We ran LDA on ZnRh2 in Fd-3m, no. 227 and found that its mean atomic volume is 14.5 Å^3/atom. When SrPbO3 (strontium plumbate) in C2/m, no. 12 is calculated with HSE06, the mean atomic volume is 16.3 Å^3/atom. Measurements on SrPbO3 (Pnma) find a volume of 14.54 Å³/atom (diffraction). We ran PET-MAD-S 1.6 (machine-learned potential) on BaSr2MgAg2 in I4mm and found that its mean atomic volume is 33.1 Å^3/atom. When Ni3Ga in I4/mmm, no. 139 is calculated with SG4, the mean atomic volume is 11.0 Å^3/atom.